DFT results

With hybrid DFT (HSE06), we obtain for Ga2AlBSb4 [P-42m] a calculated band-gap energy of 0.57 eV. With MACE-MPA-0+D3(BJ) (machine-learned potential), we obtain for SrCaCdS₃ [C2/c] a lowest optical-branch frequency at the BZ center (negative for an imaginary mode) of 28.73 cm-1. With PET-MAD-S 1.6 (machine-learned potential), we obtain for Mg4Cu2SnGe [P-6m2] a cell volume per atom of 18.6 Å³ per atom. With DFT (PBEsol), we obtain for sodium cadmium phosphate [I-4] (biaxially strained by -3% in the (100) plane) a strain energy of 6.268 meV atom⁻¹ and an average of the two in-plane principal stresses (tension taken as positive) of -2.216 GPa. Calculations on Mg₂Pb₂SnS₅ [R3m] (4 GPa) with r2SCAN+SOC yield a cell volume per atom of 21.4 Å³ per atom. With hybrid DFT (HSE06), we obtain for gamma-P3N5 [Imm2] a calculated lowest direct band-gap energy E_dir of 4.887 eV. Calculations on dimanganese arsenide [P4/nmm] (using the Mn₂Sb cell parameters) with DFT (PBEsol) yield a ⟨d_NN⟩ of 2.525 angstrom and an avg. NN distance at the As site (9 neighbors) of 2.628 angstrom. Calculations on KNaMg2P2 [P4mm] with DFT (r2SCAN) yield a calculated band-gap energy of 2.02 eV. Calculations on HfNb₅C₃N₃ [P3m1] with DFT (PBEsol) yield a formation energy from the elements of -0.97 eV atom⁻¹. Calculations on ThCdNAs [R-3m] with SevenNet-0+D3(BJ) (machine-learned potential) yield a formation energy from the elements of -1.13 eV atom⁻¹. Calculations on Rb2MgCdF6 [Fm-3m] with DFT (LDA) yield a formation energy from the elements of -3.06 eV atom⁻¹. Calculations on Zr3NiO [Cmcm] (-0.75% biaxial strain in the (010) plane) with PET-OMAD-S (machine-learned potential) (remark: without LO-TO splitting) yield a highest phonon wavenumber at q = 0 (without LO–TO splitting) of 451 cm-1. With DFT (PBEsol), we obtain for CsRb₂MgBr₅ [Immm] (biaxially strained by +1.5% in the (100) plane) a cell volume per atom of 36.9 Å³ per atom. Calculations on LuY₃Ag₂ [P4/mmm] with DFT (PBEsol) yield a lowest optical-branch frequency at the BZ center (negative for an imaginary mode) of 60.48 cm-1, a phonon-induced electrical resistivity parallel to the basal plane at 300 K of 28.75 μΩ-cm, a c-axis electron-phonon resistivity at 300 K of 133.3 μΩ-cm, an EPC constant λ of 0.377 and an electronic mean free path at T = 300 K of 4.144 nm. With hybrid DFT (HSE06), we obtain for FeNi₄ [I4/m] an average DOS within approximately ±0.2 eV of the Fermi level of 0.335 states/eV per atom, a near-E_F spin polarization of -37.36 % and a highest spin moment of any atom of 3.478 μ_B. With DFT (PBEsol), we obtain for SrO2 [Cmcm] a lowest optical-branch frequency at the BZ center (negative for an imaginary mode) of 105.2 cm-1. Calculations on MgCdHgSe₃ [P3m1] with DFT (PBEsol) yield a calculated lowest direct band-gap energy E_dir of 0.209 eV. With DFT (PBEsol), we obtain for Sr2Ga2Al2Te5S3 [P1] a directional harmonic mean hole mass ⟨1/m_h*⟩⁻¹ of 0.745 m_e, a G_VRH of 16.56 GPa, a polycrystalline Young's modulus (Hill) of 41.50 GPa, a highest Gamma-point phonon wavenumber of the calculated cell of 428.9 cm-1, an energy relative to the composition-weighted average of SrGaAlTe₄ and SrGaAlS₄ in their P4/nbm forms of 37.44 meV atom⁻¹ and a Poisson's ratio (Hill) of 0.253. Calculations on Li₂CaBr₄ [C2/m] with DFT (r2SCAN) yield a directional harmonic mean hole mass ⟨1/m_h*⟩⁻¹ of 1.143 m_e. Calculations on tungsten dinitride [P-6m2] ((10-10) biaxial strain, ε_∥ = +2.4%, ε_⊥ = 0) with DFT (r2SCAN) yield a static relative permittivity of 14.1. Calculations on ZrVGa [I4/mmm] with DFT (PBEsol) yield a cell volume per atom of 16.7 Å³ per atom. With DFT (r2SCAN), we obtain for Ta₂GaB [R3m] (using the Ta₂GaC cell parameters) an average DOS within approximately ±0.2 eV of the Fermi level of 0.277 states/eV per atom and a Fermi velocity averaged over the Fermi surface of 5.660 10⁵ m/s. Calculations on TaNbRu₆ [P4/mmm] with hybrid DFT (HSE06) yield a cell volume per atom of 14.3 Å³ per atom. Calculations on defect chalcopyrite CdIn2Te4 [I-4] (at 2 GPa) with DFT (PBEsol) yield a cell volume per atom of 32.4 Å³ per atom. As measured, CdIn2Te4 (I-4) at ambient pressure has a volume of 34.10 Å³/atom (diffraction).